The (110) surface of CsClF [#139] (thickness t = 12.0 Å) was studied in HSE06, where its electron affinity (EA) equals 2.21 eV. A Ge dopant on a Zn site in wurtzite-stannite Cu2ZnSiSe4 (1 of 4 replaced) was studied in HSE06, where its theoretical width of the largest electronic gap close to EF equals 1.689 eV and its theoretical energy of the lowest unoccupied state relative to the highest occupied state equals 1.689 eV. Experimentally, Cu2ZnSiSe4 (Pmn21) has a band gap of 2.35 eV (roughly, a direct gap, at room temperature, by electrolyte electroreflectance, on a single crystal). The (100) surface of Hf2TaMoSi2 [#31] (thickness t = 3.5 Å) was studied in HSE06, where its theoretical E_gap equals 0.00 eV. Within GGA-PBEsol, a (110) film of BeSnSb2 (~11 Å thick, indexed on the ordered crystal's axes) is found to have an a of 8.528 Å, a b of 12.12 Å, an average nearest-neighbour interatomic distance of 2.519 Å and a separation of the outermost nuclei along the surface normal of 9.201 Å. Within SevenNet-l3i5 (machine-learned potential), MgRh2Ni [#119] is found to have an average volume per atom of 13.9 Å³/atom. A neutral vacancy on the Se sublattice (site 3 of 4) in Hf3Se4Te2 [#156] (vs. pure elements, 36 atoms/cell) was studied in HSE06+D3(BJ) (remark: doubtful: it includes the strain energy of another functional's geometry), where its E_form equals 4.81 eV. An Y dopant on a Ba site in BaFeO3 [#221] (1 of 7 replaced) was studied in GGA-PBEsol, where its electronic density of states near the Fermi level (within about 0.4 eV) equals 0.288 states/eV per atom, its degree of spin polarisation around EF equals -35.99 %, its total magnetization of the cell equals 23.83 Bohr magnetons and its maximum local spin moment equals 2.733 Bohr magnetons. Within GGA-PBEsol, a neutral vacancy on the Al sublattice in In2AlN3 [#186] (48 atoms/cell) (remark: doubtful: the moment doesn't fit the electron count, so bands are partly filled on this k-mesh) is found to have a theoretical width of the largest electronic gap close to EF of 0.476 eV and a theoretical energy of the lowest unoccupied state relative to the highest occupied state of 0.000 eV. An In dopant on a Mg site (14-fold site) in Ca2Mg3Y [#123] (1 of 12 replaced) was studied in r2SCAN+SOC, where its ΔE_sub equals -1.24 eV. Within HSE06, the (10-11) surface of Ag7In6 [#166] (thickness t = 14.4 Å) is found to have an electronic density of states near the Fermi level (within about 0.2 eV) of 0.238 states/eV per atom. TiAl2 [Cmmm] was studied in PBEsol+SOC, where its electronic density of states near the Fermi level (within about 0.4 eV) equals 0.486 states/eV per atom. Within SevenNet-l3i5 (machine-learned potential), the (110) surface of Hf3Mn2Pd [P4/mmm] (4.5 Å film) is found to have a surface energy γ of 1.42 J/m². Sb substituting for Si (next to 3 Si, 5 Ta and 2 V) in Ta4V2Si5 [C2/c] (1 in 20) was studied in r²SCAN, where its a equals 9.301 Å, its b equals 16.46 Å, its unit-cell edge length c equals 4.979 Å, its mean distance between the dopant and its 10 nearest neighbours equals 2.747 Å and its lattice volume change on a per-atom basis equals 1.485 %. Within r²SCAN, Ta3B2 [#127] is found to have an electronic density of states near the Fermi level (within about 0.4 eV) of 0.262 states/eV per atom. Within rev-vdW-DF2, a sheet of Bi3Se4 [R-3m] (1 layer) is found to have a ΔEf of -0.27 eV atom⁻¹. Within rev-vdW-DF2, CoC4N6 [#136] is found to have a net magnetic moment μ of 0.09 μB/atom. Ni5AsTe2 [#139] was studied in r2SCAN+D3(BJ), where its electronic density of states near the Fermi level (within about 0.2 eV) equals 0.665 states/eV per atom. The (100) surface of SrMgSn [#62] (thickness t = 4.0 Å) was studied in HSE06 (remark: doubtful: it includes the strain energy of another functional's geometry), where its surface energy γ equals 0.83 J/m². Within GGA-PBEsol, neutral F in an interstitial position in RaMn2O3 [#12] (vs. pure elements, 36 atoms/cell) is found to have an E_form of -2.83 eV. Neutral As on the Sb site (site 3 of 5) in In7PAsSb5 [#1] (vs. pure elements, 28 atoms/cell) was studied in AM05 (remark: doubtful: it includes the strain energy of another functional's geometry), where its E_form equals -0.23 eV. A neutral vacancy on the Sc sublattice in ScTiIrNi [#216] (vs. pure elements, 32 atoms/cell) was studied in MACE-MPA-0 (machine-learned potential), where its E_form equals 2.33 eV. The (100) surface of PdPb2 [#140] (thickness t = 6.9 Å) was studied in GGA-PBEsol, where its workfunction equals 3.63 eV. Within GGA-PBEsol, a neutral vacancy on the Cu sublattice (13-fold site) in ScCu5Sn2 [#123] (32 atoms/cell) is found to have an electronic density of states near the Fermi level (within about 0.4 eV) of 0.341 states/eV per atom. Within GGA-PBEsol, Pb substituting for Cu (site 2 of 2) in Cu3SbSe4 [I-42m] (16.7% Pb) is found to have an electronic density of states near the Fermi level (within about 0.4 eV) of 0.528 states/eV per atom. Within LDA, a vanadium dopant on a Ge site (site 2 of 2) in SnGe3O8 [#12] (1 of 9 replaced) is found to have a total magnetization of the cell of 1 Bohr magnetons and a maximum local spin moment of 1.061 Bohr magnetons. The (110) surface of GaSn2Bi [#122] (thickness t = 6.8 Å) was studied in GGA-PBEsol, where its surface energy γ equals 0.50 J/m². The (100) surface of Sc5Sb4S [#139] (thickness t = 8.1 Å) was studied in PET-OMAD-S (machine-learned potential), where its surface energy γ equals 1.04 J/m². The (110) surface of MgHgS2 [#26] (thickness t = 10.6 Å) was studied in v2-sregTM, where its theoretical Eg^dir equals 1.878 eV. Ni3InBi [#187] was studied in PET-OMat-S (machine-learned potential), where its second-order elastic constant C44 equals 38.46 GPa, its Poisson's ratio νH in the Hill approximation equals 0.349, its speed of sound (longitudinal, polycrystalline) equals 4.026 km/s, its S-wave velocity of the polycrystalline material equals 1.937 km/s and its Debye characteristic temperature from elastic data equals 253.6 K. Hf2V2C3 [C2/m] was studied in GGA-PBEsol, where its electronic density of states near the Fermi level (within about 0.4 eV) equals 0.409 states/eV per atom. The (100) surface of Fe4CoPt3 [I4/mmm] (5.6 Å film) was studied in r²SCAN, where its net magnetic moment μ equals 1.99 μB/atom. Within BEEF-vdW, V6W5Mo [#71] is found to have an electronic density of states near the Fermi level (within about 0.4 eV) of 0.900 states/eV per atom.